DFT results

formula & symmetry & system & functional & remark & result & experiment \\
\hline
zincblende SnC & - & - & HSE06@PBE & - & theoretical E$_{g}$^dir 1.366 eV & - \\
NbWS$_{3}$Te & P3m1 & neutral vacancy on the Te sublattice, +0.8% biaxial epitaxial strain on (0001) (ordered-phase indexing), 24-atom simulation cell, elemental phases as reference & rev-vdW-DF2 & - & ΔE$_{f}$ 2.08 eV & - \\
Sr2ZrTiO6 & I4/m & (100) surface, 11.1 Å film & LDA & - & mean nearest-neighbor separation 2.026 Å; slab thickness d between the centres of the outermost atoms 10.27 Å; min. internuclear distance 1.751 Å & - \\
(001) TiB surface & Pnma & thickness t = 4.5 Å & rev-vdW-DF2 & - & density of states within about 0.2 eV of the Fermi energy 0.979 states/eV per atom & - \\
Ba$_{2}$SrSi$_{6}$ & P$\bar{1}$ & neutral Sr interstitial, 36-atom supercell & GGA-PBEsol & - & density of states within about 0.4 eV of the Fermi energy 0.389 states/eV per atom & - \\
InGaSe$_{2}$ & R3m & atomically thin sheet, thickness of 3 layers & PBE+D3(BJ) & doubtful & electron affinity (EA) 4.85 eV & - \\
hexagonal ZnSe & - & neutral vacancy on the Se sublattice, 36-atom supercell at +2% equibiaxial strain parallel to (0001), Se-rich growth conditions & LDA & - & ΔE$_{f}$ 4.26 eV & - \\
Ni3Sn2Sb2 & C2/m & (001) surface, 10.4 Å film & GGA-PBE & - & mean nearest-neighbor separation 2.579 Å; slab thickness d between the centres of the outermost atoms 8.469 Å; min. internuclear distance 2.484 Å & - \\
(001) WMo$_{2}$ surface & Fmmm & thickness t = 13.3 Å & WC & - & density of states within about 0.2 eV of the Fermi energy 0.769 states/eV per atom & - \\
WSiGe & Pmmn & (010) surface, 16.0 Å film & GGA-PBEsol & - & density of states within about 0.2 eV of the Fermi energy 0.542 states/eV per atom & - \\
rock-salt PbTe & Fm-3m & - & GGA-PBEsol & - & atomic volume 34.8 Å³ per atom & volume = 33.90 Å³/atom (diffraction) \\
Mo$_{2}$SSe$_{3}$ & C2/m & - & SevenNet-0+D3(BJ) (machine-learned potential) & - & enthalpy of formation -0.82 eV per atom & - \\
zincblende GaN & F$\bar{4}$3m & Si at the Ga position, 1 out of 16 & GGA-PBE & - & a 4.547 Å; mean dopant-site bond length (CN = 4) 1.797 Å; lattice volume change on a per-atom basis -0.128 % & - \\
(110) BeZnO$_{2}$ surface & I$\bar{4}$2d & thickness t = 6.1 Å & MACE-MPA-0 (machine-learned potential) & - & surface energy γ 1.17 J/m^2 & - \\
(11$\bar{2}$0) Ga$_{3}$P$_{2}$As surface & P3m1 & thickness t = 7.9 Å & HSE06@PBE & - & electron affinity (EA) 3.79 eV & - \\
(100) Sr$_{2}$RuNbO$_{6}$ surface & I4/m & thickness t = 11.1 Å & MACE-MPA-0 (machine-learned potential) & - & surface energy γ 1.05 J/m^2 & - \\
BaSrZrRuO$_{6}$ & Pmmm & - & WC & - & density of states within about 0.4 eV of the Fermi energy 0.339 states/eV per atom; near-E$_{F}$ spin polarization -15.69 %; maximum site-projected spin moment 0.952 μ_B & - \\
(100) IrRh$_{2}$Sn surface & I4/mmm & thickness t = 4.0 Å & GGA-PBE & doubtful: it includes the strain energy of another functional's geometry & surface energy γ 1.62 J/m^2 & - \\
WMoSi4 & C2/m & (100) surface, 15.6 Å film & GGA-PBE & - & density of states within about 0.2 eV of the Fermi energy 0.294 states/eV per atom & - \\
(010) CdAs surface & Pbca & thickness t = 3.9 Å & PET-OMAD-S (machine-learned potential) & - & surface energy γ 0.43 J/m^2 & - \\
Ge2CO2 & I-4m2 & neutral Ge vacancy, 25-atom cell & vdW-DF-cx & - & cell spin magnetic moment 2 μ_B; maximum site-projected spin moment 0.690 μ_B & - \\
h-MgO & - & - & GGA-PBE & - & theoretical E$_{g}$^dir 3.405 eV & MgO (rocksalt, Fm-3m): band gap = 7.5 eV (approximate value) \\
(11$\bar{2}$0) InGaP$_{2}$ surface & P3m1 & thickness t = 4.0 Å & LDA & doubtful: it includes the strain energy of another functional's geometry & surface energy γ 0.69 J/m^2 & - \\
(110) Ti$_{2}$CN surface & P4/mmm & thickness t = 8.5 Å & GGA-PBEsol & - & electron work function 3.66 eV & - \\